CuAu-type InGaP2 (+1% axial strain in the [001] direction) was studied in r2SCAN meta-GGA, where its theoretical lowest direct band-gap energy E_dir equals 1.328 eV. In the lab, unstrained InGaP2 (alloy, F-43m) shows a band gap of 1.9 eV (295 K).
Al3PAsSb (Cm) was studied in HLE17 (remark: doubtful), where its me* equals 0.43 m₀.
Within DFT-LDA, Mo4Pt (R-3m) is found to have a mean atomic volume of 15.1 Å³/atom.
La3CoSn (Pm-3m, cubic) ((111)-plane biaxial strain: +1.6%, cell clamped out of plane) was studied in HSE06 hybrid DFT, where its DOS within ~0.2 eV of EF equals 0.597 states/eV per atom, its strain energy Es equals 5.692 meV/atom and its mean in-plane stress (negative in compression) equals 1.897 GPa.
CsRbSn2O3 (R-3m, rhombohedral) was studied in r2SCAN meta-GGA, where its theoretical lowest direct band-gap energy E_dir equals 1.411 eV.
Al2Si2O7 (C2/m, monoclinic) was studied in DFT (PBEsol), where its transverse wave speed cT in a polycrystalline solid equals 4.899 km/s and its Debye temperature from elastic wave velocities equals 763.3 K.
Within r2SCAN meta-GGA, Zn2Sn2GeO8 (C2, monoclinic) is found to have a me* of 0.26 m₀.
LaZnAs (P3m1, trigonal) was studied in HISS+SOC, where its DOS within ~0.2 eV of EF equals 0.050 states/eV per atom.